DFT results

With BEEF-vdW, we obtain for wurtzite-stannite CdLi<sub>2</sub>GeS<sub>4</sub> a lattice constant a of 7.876 Å, a lattice constant b of 6.887 Å and a lattice constant c of 6.474 Å. Experimentally, CdLi2GeS4 (Pmn21) has a = 7.737, b = 6.85, c = 6.369 Å (single crystal, 295 K, single-crystal X-ray diffraction, on the paper's own axes).

Calculations on zinc-blende aluminium arsenide with PBE+D3 yield a lattice constant a of 5.665 Å. When it is measured, a = 5.662 Å (sphalerite, 298 K).

Calculations on hexagonal GaPtMn with vdW-DF3-opt2 yield a volume of 14.7 Å³/atom. In the lab, it shows a volume of 15.08 Å³/atom (diffraction).

With DFT-PBEsol, we obtain for MnP-type chromium monoarsenide a volume of 14.5 Å³/atom. Experiment gives it a volume of 15.57 Å³/atom (diffraction).

Calculations on BaLa2In2Se7 (Pbam) with revPBE+D3 yield a volume of 26.8 Å³/atom.

With r²SCANh, we obtain for alpha-ThSi2-type lanthanum disilicide a lattice constant a of 4.415 Å and a lattice constant c of 13.488 Å. Experiment gives it a = 4.305, c = 13.84 Å.

With r²SCAN+D3, we obtain for C16 NiZr<sub>2</sub> (No. 140) a net magnetic moment of 0.00 μB/atom.

Calculations on LaOBr (lanthanum oxide bromide) (No. 129) with r²SCAN+rVV10 yield a formation energy of -3.33 eV/atom.

Calculations on delafossite copper(I) aluminate (No. 166) with DFT-r2SCAN (remark: of the electrons alone, at long wavelengths) yield a birefringence of 0.350.

Calculations on InMnCu<sub>2</sub> (No. 225) with DFT-PBEsol yield a spin moment of Mn of 3.52 μB.

Calculations on tetragonal potassium hydrogen fluoride with r²SCANh yield a calculated band gap of 9.08 eV.

With vdW-DF2, we obtain for rock-salt VN (Fm-3m) a spin moment of V of 0.78 μB.

With BEEF-vdW, we obtain for monoclinic ZrO2 (P21/c) an elastic constant C33 of 245 GPa, an elastic constant C44 of 70.0 GPa and an elastic constant C66 of 113 GPa.

With PET-OMat (a learned potential that was trained on PBE), at its own relaxed structure and not DFT's, we obtain for HgCl<sub>2</sub> (mercury dichloride) (No. 62) a formation energy of -0.59 eV/atom. Experiment gives it a formation enthalpy of -55 kcal/mol (HgCl2 type, 298 K).

With PBE0, Reuss's bound, as under hydrostatic pressure, we obtain for monoclinic arsenic(III) telluride a bulk modulus of 11 GPa. Experiment gives it a bulk modulus of 24 GPa (powder, high-pressure X-ray diffraction).

Calculations on pyrite FeS2 (Pa-3) with RPBE yield a spin moment of Fe of 0.00 μB.

With rVV10, we obtain for Rb<sub>3</sub>Ti<sub>3</sub>O<sub>20</sub>P<sub>5</sub> (No. 29) a calculated least direct gap of 2.64 eV. Experiment gives it a band gap of 3.54 eV (orthorhombic, UV-Vis diffuse reflectance).

Calculations on hcp Tb (P63/mmc) with PBE+D3 yield an elastic constant C33 of 85.9 GPa, an elastic constant C44 of 22.4 GPa and an elastic constant C66 of 25.6 GPa. Experimentally, Tb (P63/mmc) has a C33 of 74.39 GPa (α, close-packed hexagonal, single crystal, 300 K) and a C44 of 21.8 GPa (hexagonal, single crystal, 298 K).

Calculations on kyawthuite (bismuth antimonate) with B3LYP yield a highest phonon at Γ with LO-TO splitting of 766 cm⁻¹.

Calculations on B1 titanium monocarbide with r²SCAN+D3 yield an isotropic shear modulus of 199 GPa, an isotropic Young's modulus of 480 GPa, an isotropic Poisson's ratio of 0.204, an elastic constant C11 of 554 GPa, an elastic constant C12 of 129 GPa and an elastic constant C13 of 129 GPa. When TiC (Fm-3m) is measured, the shear modulus is 193 GPa (298 K), the Young's modulus is 460 GPa (cubic, ceramic, approximate), the Poisson's ratio is 0.19 (ceramic, 298 K, hot-pressed, pulse echo overlap), the C11 is 500 GPa (cubic, single crystal, 298 K) and the C12 is 110 GPa (single crystal).

With revPBE, we obtain for beryllonite (sodium beryllium phosphate) (remark: of the electrons alone, at long wavelengths) a refractive index of 1.57 and a birefringence of 0.00975. When it is measured, the refractive index is 1.558 (beryllonite, at 589 nm, single listed index) and the size of the birefringence is 0.009 (beryllonite, single crystal, at 589 nm).

Calculations on sphalerite-type cuprous fluoride with DFT-r2SCAN yield a calculated band gap of 0.00 eV.

With r²SCANh, we obtain for LuLa<sub>3</sub>Se<sub>6</sub> (No. 58) a calculated band gap of 1.23 eV. In experiments on it, the band gap is 1.26 eV (powder, diffuse reflectance).

Calculations on La<sub>2</sub>O<sub>2</sub>Te (lanthanum oxytelluride) (No. 139) with HSE06+D3 yield a volume of 21.2 Å³/atom. In the lab, La2O2Te (I4/mmm) shows a volume of 22.26 Å³/atom (diffraction).